Computed values

Task: estimate the LDA result for W_{Pb} in galena (PbS) [Fm-3m] (1 in every 16 substituted) (remark: doubtful).
Answer: energy of substitution 3.35 eV

Q: What does PBEsol give for S_{Se} in Ti3Se [P1] (1 in every 8 substituted) (remark: doubtful: it relaxed to a cell whose proportions differ from the given one's by over 8%)?
A: The energy of substitution is -0.82 eV.

Q: What does r2SCAN+rVV10 give for Zr_{In} in beta-InSe (1 in every 16 substituted) (remark: doubtful: the moment doesn't fit the electron count, so bands are partly filled on this k-mesh)?
A: The theoretical largest spacing between adjacent energy levels near the Fermi level is 0.684 eV and the theoretical energy gap between occupied and unoccupied states is 0.000 eV.
As measured, undoped InSe (P63/mmc) has a band gap of 1.27 eV (300 K, optical absorption).

Task: estimate the AM05 result for the (010) facet of MgRh2Zn3 [P2_1/m] (thickness t = 8.1 Å).
Answer: work function 3.77 eV

Q: What does vdW-DF2 give for the (100) facet of Mg2Pd5Al [Pbam] (thickness t = 5.4 Å)?
A: The D(E) averaged from about 0.2 eV below to about 0.2 eV above E_F is 0.398 states/eV per atom.

Task: estimate the LDA result for Rh4Pt5 [I4/mmm].
Answer: V/N 14.1 Å³/atom

Task: estimate the HSE06 result for Fe4CoNi15 [P4/mmm].
Answer: formation energy per atom -0.23 eV/atom

Task: estimate the PBEsol result for Ba2Au [I4/mcm].
Answer: elastic constant C33 36.47 GPa, elastic constant C44 4.25 GPa, polycrystalline Poisson's ratio ν (Hill average) 0.345, speed of sound (longitudinal, polycrystalline) 2.235 km s⁻¹, aggregate shear-wave velocity V_S 1.086 km s⁻¹ and elastic Debye temperature θ_D 107.7 K

Task: estimate the rev-vdW-DF2 result for the (100) surface of RuWO5 [Pmma] (7.7 Å film) (remark: doubtful: it includes the strain energy of another functional's geometry).
Answer: surface energy per unit area 0.97 J/m2

Task: estimate the HSE06 result for the (010) surface of In3GaPAs3 [Cm] (6.3 Å film).
Answer: electron affinity (EA) 4.38 eV

Task: estimate the r2SCAN+D4 result for the (001) surface of AgAl6 [I4/mmm] (13.7 Å film).
Answer: D(E) averaged from about 0.2 eV below to about 0.2 eV above E_F 0.382 states/eV per atom

Task: estimate the r²SCAN result for Au_{Mg} in Mg6SiO8 [Fm-3m] (1 in every 12 substituted).
Answer: energy of substitution 8.47 eV

Q: What does r2SCAN+rVV10 give for Pb_{Sb} in Sn2Sb2STe4 [P-3m1] (1 in every 8 substituted)?
A: The unit-cell edge length a is 4.279 Å, the unit-cell parameter c is 17.30 Å, the mean dopant–neighbour distance over the 6 closest atoms is 3.182 Å and the volumetric strain based on volume per atom is -0.434 %.

Q: What does r²SCAN give for the (11-20) facet of NaHS [R3m] (thickness t = 15.5 Å)?
A: The E_vac − E_VBM is 5.66 eV.

Task: estimate the HSEsol result for a neutral As vacancy in YNi4As2 [P42/mnm] (28-atom cell).
Answer: D(E) averaged from about 0.4 eV below to about 0.4 eV above E_F 0.496 states/eV per atom

Q: What does r2SCAN+rVV10 give for Sb_{Ge} in L12 Fe3Ge (1 in every 8 substituted) (remark: doubtful)?
A: The net spin magnetisation per cell is 62.75 μ_B.

Task: estimate the HSE06 result for Sr3VPO8 [R3m] (remark: doubtful: it includes the strain energy of another functional's geometry).
Answer: formation energy referenced to the R-3m phases of Sr3V2O8 and Sr3P2O8 9.638 meV per atom

Task: estimate the PET-OMAD-S (machine-learned potential) result for CaCuSn [P-62m] (remark: without LO-TO splitting).
Answer: maximum zone-center phonon frequency (no LO-TO splitting) 199 cm^-1

Q: What does WC give for the (100) facet of Ruddlesden-Popper Ba2ZrO4 [I4/mmm] (thickness t = 6.3 Å) (remark: doubtful: it includes the strain energy of another functional's geometry)?
A: The surface energy per unit area is 1.08 J/m2.

Q: What does r²SCAN give for Lu3Sc3Al2N [Fmm2]?
A: The D(E) averaged from about 0.4 eV below to about 0.4 eV above E_F is 0.793 states/eV per atom, the modulus of rigidity (Hill average) is 53.19 GPa, the Young's modulus (Voigt–Reuss–Hill average) is 130.1 GPa, the formation energy referenced to the Fm-3m phases of Sc6Al2N and Lu6Al2N is 6.824 meV per atom, the polycrystalline Poisson's ratio ν (Hill average) is 0.223 and the speed of sound (longitudinal, polycrystalline) is 4.799 km s⁻¹.

Task: estimate the optB88-vdW result for Hf2CN4 [P-3m1].
Answer: V/N 12.3 Å³/atom

Q: What does vdW-DF3-opt1 give for Cs2PdTeSe [Pmc2_1] (remark: doubtful: the cell and its end members may not have kept one structure)?
A: The formation energy referenced to the Pbam phases of Cs2PdTe2 and Cs2PdSe2 is 6.420 meV per atom.

Task: estimate the PBE0 result for InAl5Sb6 [P3m1].
Answer: theoretical largest spacing between adjacent energy levels near the Fermi level 2.098 eV and theoretical energy gap between occupied and unoccupied states 2.098 eV

Q: What does PBEsol give for Mg2Cd4S4TeSe [Cm]?
A: The bulk elastic modulus is 54 GPa.

Q: What does PBEsol give for F substituting for O (site 4 of 4) in LaBiO4 [P21/c] (1 in 16) (remark: doubtful)?
A: The net spin magnetisation per cell is 0.389 μ_B and the maximum site-projected spin moment is 0.050 μ_B.

Q: What does r²SCAN give for Ge_{W} in scheelite-type BaWO4 [I4_1/a] (x_Ge = 25%)?
A: The theoretical largest spacing between adjacent energy levels near the Fermi level is 4.146 eV and the theoretical energy gap between occupied and unoccupied states is 0.672 eV.

Q: What does r²SCAN give for the (10-10) facet of Cs2ScCoBr6 [P-3m1] (thickness t = 13.1 Å)?
A: The mean nearest-neighbour distance is 2.858 Å, the film thickness t from the outermost nuclear positions is 10.97 Å and the shortest nearest-neighbor distance is 2.603 Å.

Task: estimate the PBEsol result for the (100) facet of AuTlS2 [P4/mbm] (thickness t = 14.8 Å).
Answer: surface energy per unit area 0.16 J/m2

Q: What does OFR2 give for neutral V_{Ca} (next to 6 Sn) in CaGaSn [P6_3/mmc] (36-atom simulation cell)?
A: The D(E) averaged from about 0.4 eV below to about 0.4 eV above E_F is 0.168 states/eV per atom.

Task: estimate the HISS result for Rh_{Ir} in W2Ir3Co3 [P-6m2] (x_Rh = 16.7%).
Answer: D(E) averaged from about 0.4 eV below to about 0.4 eV above E_F 0.283 states/eV per atom, spin polarization near the Fermi level -7.70 %, net spin magnetisation per cell 9.798 μ_B and maximum site-projected spin moment 1.969 μ_B

Task: estimate the r²SCAN result for neutral Mo_{Si} (next to 8 Mo and 2 Si) in TaMo4Si3 [C2/c] (32-atom supercell, referenced to the pure elements).
Answer: defect formation energy 2.84 eV

Task: estimate the PBEsol result for Si substituting for Ge (next to 3 Pd) in La2PdCuGe2 [P-6m2] (25% Si).
Answer: D(E) averaged from about 0.4 eV below to about 0.4 eV above E_F 0.670 states/eV per atom